Computed values

According to r2SCAN, Mg incorporated on the Cd sublattice (Mg$_\text{Cd}$) in cadmium silicon diphosphide chalcopyrite (1-in-8 replacement) has an a-axis lattice constant of 5.699 Å, a cell parameter along the c axis of 10.44 Å, a mean dopant–neighbour distance over the 4 closest atoms of 2.537 Å and a lattice volume change on a per-atom basis of -0.227 %.
According to HSE06, the (1 0 0) face of InNa$_5$O$_4$ (Pmmn) (d$_{slab}$ = 11.0 Å) has an E$_{vac}$ − E$_{CBM}$ of 2.03 eV.
According to HSE06, Mo incorporated on the Ta sublattice (Mo$_\text{Ta}$) in M'-yttrium orthotantalate (P2/c) (1-in-4 replacement) (remark: doubtful) has a theoretical largest spacing between adjacent energy levels near the Fermi level of 2.074 eV. In the lab, YTaO4 (P2/c) shows an optical gap of 5.1 eV (at an unstated temperature, from absorption and luminescence, on a powder).
According to PBEsol, Se incorporated on the Cl sublattice (Se$_\text{Cl}$) (6-fold site) in RbCl$_2$ (I4/mmm) (1-in-20 replacement) (remark: doubtful: the cell's symmetry or starting geometry may have kept it from a lower structure) has a substitution energy of 2.51 eV.
According to LDA+U, Re incorporated on the Bi sublattice (Re$_\text{Bi}$) in tetragonal zircon bismuth vanadium tetraoxide (1-in-6 replacement) has a M$_{tot}$ per cell of 2 μ_B and a largest single-site spin moment (m$_{max}$) of 1.346 μ_B.
According to HSE06, Mg incorporated on the In sublattice (Mg$_\text{In}$) (site 3 of 4) in Sn$_3$In$_4$O$_{12}$ (P1) (1-in-8 replacement) has an a-axis lattice constant of 6.093 Å, a lattice constant b of 6.255 Å, a cell parameter along the c axis of 6.267 Å, a mean dopant–neighbour distance over the 6 closest atoms of 2.150 Å and a lattice volume change on a per-atom basis of -0.585 %.
According to PBEsol+DMFT, Cd substituting for In (12-fold site) in LaMnIn5 (P4/mmm) (1 in 20) has a largest long-lived d-shell local moment in the paramagnetic state of 3.002 μ_B and a largest unscreened (instantaneous) d-shell local moment of 3.257 μ_B.
According to r2SCAN, the (1 0 1) face of GaIn$_5$Mg$_4$ (P4/mmm) (d$_{slab}$ = 12.8 Å) (remark: doubtful: the cells may differ in a second way, such as a distortion that only some of them made, so their differences needn't come from the stated change) has a near-Fermi-level density of states (DOS, window half-width ≈ 0.2 eV) of 0.416 states/eV per atom.
At the N12 level, VIn$_2$MgO$_6$ (R3) shows a near-Fermi-level density of states (DOS, window half-width ≈ 0.4 eV) of 0.338 states/eV per atom, a spin polarisation in the vicinity of the Fermi level of 96.67 % and a largest single-site spin moment (m$_{max}$) of 0.952 μ_B.
According to LDA, the (110) surface of MoNiCu2 (P4mm) (5.5 Å film) has a WF of 4.76 eV.
At the r²SCAN+rVV10 level, a neutral Cr antisite on the Ni site (Cr$_\text{Ni}$) (site 2 of 3) in Ni$_5$Rh$_2$Cr (Pbam) (32-site supercell) shows a near-Fermi-level density of states (DOS, window half-width ≈ 0.4 eV) of 1.326 states/eV per atom.
At the PBEsol level, the (0 0 1) face of lead(II) selenate (PbSeO$_4$) (P2$_1$/c) (d$_{slab}$ = 10.5 Å) shows an E$_{vac}$ − E$_{CBM}$ of 4.19 eV.